First-principles data

Pb₂STe in P1̄
functional: DFT (LDA)
calculated largest energy gap near the Fermi level: 0.493 eV
calculated energy gap between occupied and unoccupied states: 0.493 eV

Al₅P₃As₂ in C2, neutral V_As, supercell of 30 atoms
functional: DFT-HSE06
calculated largest energy gap near the Fermi level: 1.022 eV
calculated energy gap between occupied and unoccupied states: 0.591 eV
net spin magnetic moment per cell: 1 μB
largest atomic spin magnetic moment: 0.071 μB

CdHgZn₂Se₄ in Pm, neutral V_Se (next to 1 Cd, 2 Hg and 1 Zn), supercell of 32 atoms
functional: DFT-HSE06
calculated largest energy gap near the Fermi level: 2.014 eV
calculated energy gap between occupied and unoccupied states: 2.014 eV

SiS₂ in P2₁/c, In_Si, doped with 25% indium
functional: DFT (LDA)
calculated largest energy gap near the Fermi level: 2.167 eV
calculated energy gap between occupied and unoccupied states: 0.000 eV

NaHCN2 in Pbcm, P substituting for N (4-fold site), 6.25% P
functional: DFT-HSE06
calculated largest energy gap near the Fermi level: 4.280 eV
calculated energy gap between occupied and unoccupied states: 4.280 eV

CuAl₃As₂Se₂ in P4̄m2, Sb_As, on 1 of 8 sublattice sites
functional: DFT-HSE06
calculated largest energy gap near the Fermi level: 1.826 eV
calculated energy gap between occupied and unoccupied states: 1.826 eV

CsCd₄P₃ in P4/mmm, Te_P (4-fold site), on 1 of 12 sublattice sites
functional: r2SCAN+D4+SOC
calculated largest energy gap near the Fermi level: 0.429 eV
calculated energy gap between occupied and unoccupied states: 0.000 eV

CuPS₃ in P4₂/mnm, Si_P, on 1 of 8 sublattice sites
functional: DFT-r2SCAN
calculated largest energy gap near the Fermi level: 1.330 eV
calculated energy gap between occupied and unoccupied states: 0.000 eV
experiment: undoped CuPS3 (P42/mnm): band gap = 2.2 eV (298 K, UV-vis diffuse reflectance)

In4GaAs5 in I-4, neutral In vacancy, 40-atom cell
functional: DFT-HSE06
calculated largest energy gap near the Fermi level: 0.456 eV
calculated energy gap between occupied and unoccupied states: 0.000 eV
experiment: Ga0.2In0.8As (alloy, F-43m): band gap = 0.51 eV (film, 300 K, direct; epitaxial single crystal on (100) GaAs, n = 1e17-1e18 cm-3, electroreflectance)

Cd₆S₅Se in C222, I_S (site 2 of 3), on 1 of 10 sublattice sites
functional: DFT-HSE06
calculated largest energy gap near the Fermi level: 1.767 eV
calculated energy gap between occupied and unoccupied states: 0.000 eV

Cd₇ZnS₂Se₆ in Pm
functional: r2SCAN+D3(BJ)-ATM
calculated largest energy gap near the Fermi level: 1.184 eV
calculated energy gap between occupied and unoccupied states: 1.184 eV

InGa5PAs5 in P2, Cd substituting for Ga (site 2 of 3), 1 in 10
functional: r2SCAN+rVV10
calculated largest energy gap near the Fermi level: 0.535 eV
calculated energy gap between occupied and unoccupied states: 0.000 eV

Ba3Sn2O7 in I4/mmm, Hf substituting for Sn, 1 in 4
functional: DFT-PBEsol
calculated largest energy gap near the Fermi level: 2.803 eV
calculated energy gap between occupied and unoccupied states: 2.803 eV

Sr₂AsI in R3̄m
functional: DFT-HSE06
calculated largest energy gap near the Fermi level: 2.206 eV
calculated energy gap between occupied and unoccupied states: 2.206 eV

YScO₃ in Pnma, La_Sc, doped with 12.5% lanthanum
functional: optB86b-vdW
calculated largest energy gap near the Fermi level: 4.145 eV
calculated energy gap between occupied and unoccupied states: 4.145 eV
experiment: YScO3 (amorphous): band gap = 6.0 eV (film)

Cs₂ReFBr₅ in I4mm
functional: DFT-HSE06
remark: not the ground state
calculated largest energy gap near the Fermi level: 2.665 eV
calculated energy gap between occupied and unoccupied states: 2.665 eV
largest atomic spin magnetic moment: 2.653 μB